Simulation summary

We ran DFT-PBE on Mo2 Nb1 (Fmmm, orthorhombic) and found that its bulk modulus K is 231 GPa. When Al1 In1 O3 (Cm, monoclinic) is calculated with MACE-MPA-0 (machine-learned potential), the bulk modulus K is 89 GPa. When Co1 Ni2 Pt1 (Pmmm, orthorhombic) is calculated with EAM (force field), the bulk modulus K is 196 GPa. We ran MACE-MPA-0 (machine-learned potential) on HfZr3O8 (P2) and found that its bulk modulus K is 155 GPa. Experiment gives GeS (alpha-SnS type, Pnma) a bulk modulus of 40.7 GPa. When rock-salt germanium(II) sulfide (Fm-3m, cubic) is calculated with PET-OMAD-S (machine-learned potential), the bulk modulus K is 70 GPa. We ran SevenNet-0 (machine-learned potential) on IrNi3Si8 (Cmmm) and found that its bulk modulus K is 147 GPa. We ran PET-OMat-S (machine-learned potential) on ordered ZnSe0.5Te0.5 (P-4m2, tetragonal) and found that its bulk modulus K is 48 GPa. When Bi1 Ga1 In2 O6 (R3, rhombohedral) is calculated with MACE-MPA-0+D3(BJ) (machine-learned potential), the bulk modulus K is 139 GPa. When Sc4GaN5 (R3m) is calculated with PET-MAD-S 1.6+D3(BJ) (machine-learned potential), the bulk modulus K is 147 GPa. We ran SevenNet-l3i5 (machine-learned potential) on Al4 Co1 Ir2 Ni1 (I4mm, tetragonal) (remark: doubtful: it relaxed to a cell whose proportions differ from the given one's by over 8%) and found that its bulk modulus K is 208 GPa. We ran DFT-PBE on HgGeNAs (P3m1) and found that its bulk modulus K is 66 GPa. When C1 S1 Ta2 (R-3m, rhombohedral) is calculated with DFT-PBEsol, the bulk modulus K is 226 GPa. We ran PET-OMat-S (machine-learned potential) on Hf2 Ni1 Ru1 (Immm, orthorhombic) and found that its bulk modulus K is 168 GPa. We ran EAM (force field) on Fe1 Ni2 Pt1 (R-3m, rhombohedral) and found that its bulk modulus K is 162 GPa. In experiments on Co (Fm-3m), the bulk modulus is 182 GPa (300 K). We ran DFT (LDA) on β-cobalt metal and found that its bulk modulus K is 267 GPa. When ordered Ge0.5Si0.5O2 (Cmmm, orthorhombic) is calculated with MACE-MPA-0 (machine-learned potential), the bulk modulus K is 246 GPa.